Simulation summary

[HSE06] UW3O11 [Pmma]: theoretical band gap = 0.00 eV
[r2SCAN] Y2Al3Ge2 [C2/m]: theoretical band gap = 0.00 eV
[HSE06] CrVO3 [P-1]: theoretical band gap = 2.63 eV
[r2SCAN] VNi2 [Cmcm]: theoretical band gap = 0.00 eV
[HSE06] SrMgTe2 [R-3m]: theoretical band gap = 2.48 eV
[r2SCAN] La2RhGa12 [P4/nbm]: theoretical band gap = 0.00 eV
[HSE06] cobalt sulfoantimonide [Pca21]: theoretical band gap = 1.32 eV [observed: CoSbS (Pbca): band gap = 0.69 eV (polycrystal, Arrhenius slope of the intrinsic resistivity above 700 K)]
[r2SCAN+rVV10] CdSnSbP [Cc]: theoretical band gap = 0.29 eV